Computed values

LDA run on Nb2MoAlC2 (space group P63mc, hexagonal) finished: volume = 12.7 Å3/atom
PET-MAD-S 1.6+D3(BJ) (machine-learned potential) run on Ag2HgSiS2Se2 (space group Fmm2) finished: volume = 23.7 Å3/atom
PBEsol run on Hg2ZnSeTe2 (space group Imm2, orthorhombic), under uniaxial strain of -3.6% in the [100] direction finished: volume = 29.8 Å3/atom
HSE06 run on Ag2AuSbTe4 (space group I-42m) finished: volume = 32.9 Å3/atom
MACE-MPA-0+D3(BJ) (machine-learned potential) run on SrAl2SnO6 (space group R-3, rhombohedral) finished: volume = 13.5 Å3/atom
PBEsol run on yavapaiite-type BaGeP2O8 (space group C2/m) finished: volume = 13.0 Å3/atom [experimental value: volume 12.95 Å³/atom (293 K, diffraction)]
r2SCAN run on BaYB2O6 (space group R-3, rhombohedral) finished: volume = 14.3 Å3/atom
vdW-DF-C09 run on TaRh2Ga (space group I4/mmm, tetragonal) finished: volume = 14.6 Å3/atom